Simulation summary

Q: What does r2SCAN give for La6Rh2CoAu (space group R3, #146)?
A: The unit cell dimension a is 7.176 angstrom and the c is 19.94 angstrom.

Task: estimate the HSE06 result for a (010)-oriented surface of ordered Mg0.5Zn0.5S (space group Pnma, #62) (5.5 Å thin film).
Answer: nearest-neighbor distance averaged over all atoms 2.310 angstrom, vertical distance between the film's topmost and bottommost nuclei 3.938 angstrom and smallest interatomic separation 2.203 angstrom

Task: estimate the r2SCAN result for CaSc4Pd5 (space group P4/mmm, #123).
Answer: calculated VBM–CBM gap 0.00 eV

Q: What does HISS give for a substitutional chromium impurity at the molybdenum site (CrMo) in NbMoGe4 (space group C2/m, #12) (substituted fraction x = 1/6)?
A: The mean density of states in a window of roughly ±0.4 eV centred on EF is 0.246 states/eV per atom.

Task: estimate the HISS+SOC result for Al5InGa2Sb4As4 (space group P1).
Answer: conduction-band effective mass 0.28 m0

Task: estimate the LDA result for ordered In0.2Al0.8N (space group I-4, #82).
Answer: calculated minimum direct band gap 2.906 eV
As measured, In0.2Al0.8N (alloy, P63mc) has a band gap of 4.24 eV (film, along c, 300 K, spectroscopic ellipsometry).

Task: estimate the r2SCAN result for Zr3ZnO (space group Cmcm, #63).
Answer: cell volume per atom 16.9 A^3/atom

Q: What does r2SCAN give for the (0001) surface of Ca2Mg4Zn (space group R-3m) (14.8 Å film)?
A: The nearest-neighbor distance averaged over all atoms is 2.963 angstrom, the vertical distance between the film's topmost and bottommost nuclei is 13.01 angstrom and the smallest interatomic separation is 2.768 angstrom.

Task: estimate the optB86b-vdW result for a substitutional iron impurity at the ruthenium site (FeRu) in La3Ru (space group Pnma, #62) (substituted fraction x = 1/8).
Answer: mean density of states in a window of roughly ±0.4 eV centred on EF 1.169 states/eV per atom

Q: What does r2SCAN give for a (010)-oriented surface of Nb2IrPdSi2 (space group Pmc2_1, #26) (14.6 Å thin film)?
A: The work function Φ is 4.46 eV.

Q: What does r2SCAN give for a neutral S-on-Te antisite (site 1 of 2) in Zn8S5SeTe2 (space group P3m1) (64-atom cell, from the pure elements)?
A: The defect formation enthalpy ΔHf is -1.20 eV.

Task: estimate the PBEsol result for NiPd3Ti4 (space group Cm, #8).
Answer: cell volume per atom 14.6 A^3/atom

Q: What does PBEsol give for a (100) film of Mn2Hg5 (about 10 Å thick, with Cd for the outermost Hg)?
A: The mean density of states in a window of roughly ±0.2 eV centred on EF is 0.647 states/eV per atom, the spin polarization P close to the Fermi level is -44.48 % and the maximum local spin moment is 3.929 μ_B.

Q: What does BEEF-vdW give for the (11-20) surface of WRuNiSi3 (space group R3m) (5.8 Å film)?
A: The work function Φ is 4.86 eV.

Q: What does r2SCAN give for Br substituting for I in Fr2YInI6 (space group Fm-3m) (1 in 24)?
A: The unit cell dimension a is 12.65 angstrom, the average distance from the dopant site to its 2 nearest neighbors is 3.032 angstrom and the ΔV_atom/V_atom is -0.673 %.

Task: estimate the r2SCAN result for the (100) surface of Cd3Zn2S5 (space group Imm2) (4.0 Å film).
Answer: calculated VBM–CBM gap 2.72 eV

Q: What does r2SCAN give for V3Ag4 (space group Fmmm, #69) (remark: doubtful: the cells may differ in a second way, such as a distortion that only some of them made, so their differences needn't come from the stated change)?
A: The cell volume per atom is 15.6 A^3/atom.

Task: estimate the LDA result for neutral interstitial sodium (Na_i) in RbNaPtF6 (space group P312, #149) (27 atoms/cell).
Answer: calculated maximum gap around the Fermi energy 2.212 eV and calculated HOMO-LUMO gap 0.000 eV

Task: estimate the HLE17 result for a (11-20)-oriented surface of SrAuBi (space group P-6m2, #187) (9.5 Å thin film).
Answer: work function Φ 3.88 eV

Task: estimate the MS-B86bl result for YWAs3 (space group P2_1/m, #11).
Answer: calculated VBM–CBM gap 0.00 eV

Q: What does WC give for a (110)-oriented surface of Pt4NiAu (space group P4/mmm, #123) (7.8 Å thin film)?
A: The mean density of states in a window of roughly ±0.2 eV centred on EF is 1.434 states/eV per atom, the spin polarization P close to the Fermi level is -28.58 % and the maximum local spin moment is 0.831 μ_B.

Q: What does SCAN+rVV10 give for Cl substituting for O in AgNCO (space group P21/m) (1 in 8)?
A: The net spin magnetic moment per cell is 1 μ_B and the maximum local spin moment is 0.167 μ_B.

Q: What does r2SCAN give for Ti2PtPdGa2 (space group P-6m2)?
A: The mean density of states in a window of roughly ±0.4 eV centred on EF is 0.636 states/eV per atom.

Task: estimate the LDA result for MgTl2SiTe4 (space group I-42m).
Answer: cell volume per atom 28.8 A^3/atom